First-principles data

zinc(II) oxide (P6<sub>3</sub>mc) by SevenNet-l3i5 (machine-learned potential) => atomic volume 12.4 Å3/atom
ZnWO<sub>3</sub> (R-3c), +0.5% uniaxial strain along [11-20] by PBEsol => unit-cell edge length a 5.419 Å, c-axis length 12.36 Å, ρ 9.396 g cm⁻³, average nearest-neighbour interatomic distance 2.003 Å, shortest Zn nearest-neighbour distance 2.002 Å, longest Zn bond length in the first coordination shell 2.005 Å
NaCdP (P63mc) by PBE+D3(BJ) => C<sub>33</sub> 36.51 GPa, C<sub>44</sub> 7.97 GPa, Poisson's ratio (Voigt–Reuss–Hill average) 0.275
HfTiNiSi<sub>2</sub> (I-4m2) by SevenNet-l3i5 (machine-learned potential) => compression modulus 138 GPa
Cu<sub>2</sub>CoAl (P-3m1), -0.75% uniaxial strain along [0001] by EAM (force field) => atomic volume 12.6 Å3/atom
LaYCu<sub>2</sub>Sb<sub>4</sub> (P4mm) by LDA => theoretical band gap 0.00 eV
trigonal YBiGaN₃ (P3m1) by LDA => ρ 8.667 g cm⁻³, average nearest-neighbour interatomic distance 2.296 Å, unit-cell edge length a 3.342 Å, c-axis length 8.113 Å, mean distance d<sub>avg</sub> of the 6 nearest atoms from the Bi site 2.519 Å
SbGa<sub>2</sub>AlN<sub>4</sub> (P-42m) by PBE+rVV10L => DOS within ~0.2 eV of E<sub>F</sub> 0.248 states/eV per atom
PtNiAl<sub>3</sub> (P3m1), +1.6% uniaxial strain along [1-100] by PBE => average Poisson strain -0.427 %
strontium hydride chloride (P4/nmm) by LDA => mean clamped-ion dielectric constant 3.727, isotropically averaged refractive index n(λ → ∞) 1.931, optical birefringence (extraordinary minus ordinary) 0.000
LaPt<sub>2</sub>Si<sub>2</sub> (P4/nmm), +3.6% shear strain between [001] and [110] by PET-MAD-S 1.6 (machine-learned potential) => total energy per atom referenced to zero strain 4.584 meV/atom, shear stress component 2.216 GPa
titanium mononitride, -0.75% biaxial strain in the (001) plane by MEAM (force field) => atomic volume 9.5 Å3/atom; vs measured: unstrained TiN (Fm-3m): volume 9.51 Å³/atom (diffraction)
C49 titanium disilicide, +1% biaxial strain in the (010) plane by PBE => unit-cell edge length a 3.582 Å, lattice parameter b 13.47 Å, c-axis length 3.614 Å, ρ 3.962 g cm⁻³, average nearest-neighbour interatomic distance 2.523 Å, shortest Si nearest-neighbour distance 2.413 Å; vs measured: TiSi2 (Cmcm): a = 3.55, b = 13.49, c = 3.55 Å (film, X-ray diffraction, on the paper's own axes); unstrained TiSi2 (C49, Cmcm): density 3.9 g/cm³
Pt3Si7 (Im-3m) by SevenNet-0 (machine-learned potential) => E<sub>form</sub> -0.23 eV per atom
MgTaNbO<sub>6</sub> (P4<sub>2</sub>nm) by HSE06@PBE => theoretical band gap 4.45 eV
MnFe<sub>7</sub>N<sub>2</sub> (P4/mmm) by PBE => atomic volume 11.0 Å3/atom